## rhombohedral BiSb3S6 (R3m)
hybrid DFT (HSE06) results
theoretical minimum direct band gap: 0.651 eV

## monoclinic Ge2Bi2SeTe4 (Cm), (001) in-plane biaxial strain of +2%
WC results
theoretical minimum direct band gap: 0.227 eV

## wurtzite GaSb (P6_3mc)
B3LYP results
remark: doubtful: the run may have ended in a false, metastable or unconverged electronic or spin state
theoretical minimum direct band gap: 0.354 eV
experiment: GaSb (P63mc): band gap = 0.84 eV (nanostructure, monochromated valence EELS onset)

## monoclinic Mo4SSe7 (Cm), external pressure of 1 GPa
PBE0@PBE results
theoretical minimum direct band gap: 2.240 eV

## monoclinic Zn4SbB3O10 (Cm)
HSE06@PBE results
theoretical minimum direct band gap: 4.267 eV

## cubic CsO4Cl, uniaxial strain ε = +1% along [110]
GW (G0W0@PBE) results
theoretical minimum direct band gap: 8.524 eV

## 2H-NbLiS2 (P6_3/mmc), uniaxial strain ε = -3.6% along [11-20]
hybrid DFT (HSE06) results
theoretical minimum direct band gap: 2.172 eV

## cubic TiZrBa2O6 (Fm-3m), external pressure of 5 GPa
r2SCAN0 results
theoretical minimum direct band gap: 4.959 eV